Simulation summary

Compound & Space group & System & Theory & Remark & Result & experiment \\
\hline
LuNi2Ge2 & I4/mmm & - & PET-OMat-S (machine-learned potential) & - & min. optical phonon freq. at Γ (imag. as negative) 76.13 cm⁻¹ & - \\
InAuCu$_{2}$ & F-43m & at 12 GPa & r2SCAN+D3(BJ) & - & computed band gap E$_{g}$ 0.00 eV & - \\
PbZrBa$_{2}$O$_{6}$ & P4/mmm & - & MACE-MPA-0+D3(BJ) (machine-learned potential) & - & atomic volume 15.6 Å^3/atom & - \\
copper(II) aluminate spinel & - & - & hybrid DFT (HSE06) & - & net spin moment 0.14 μB/atom & - \\
epsilon-InSe & P-6m2 & - & PBE+D3(BJ) & - & a 4.036 Å; c 16.61 Å; mass density 5.491 g/cm^3; average nearest-neighbor distance ⟨d$_{NN}$⟩ 2.661 Å & a = 4.005, c = 16.64 Å (X-ray diffraction); InSe (phase not stated): density 5.55 g/cm³ \\
W$_{6}$Ta & C2/m & - & DFT-PBEsol & doubtful: the k-mesh, or the interpolation on it, may be too coarse & average DOS within approximately ±0.2 eV of the Fermi level 0.393 states/eV per atom & - \\
In$_{4}$PBi$_{3}$ & Amm2 & - & MACE-MPA-0 (machine-learned potential) & without LO-TO splitting & highest optical phonon frequency at Γ 185 cm⁻¹ & - \\
PbSi$_{2}$C$_{3}$ & P3m1 & at 6 GPa & DFT-PBE & without LO-TO splitting & highest optical phonon frequency at Γ 901 cm⁻¹ & - \\